Q: What does rVV10 give for AlCl3 (R-3)?
A: The V/N is 22 Å³/atom.
When AlCl3 (C2/m) is measured, the volume is 22.09 Å³/atom (diffraction).

Q: What does WC give for Si₄TaTi (Amm2, #38)?
A: The computed energy band gap is 0.0 eV.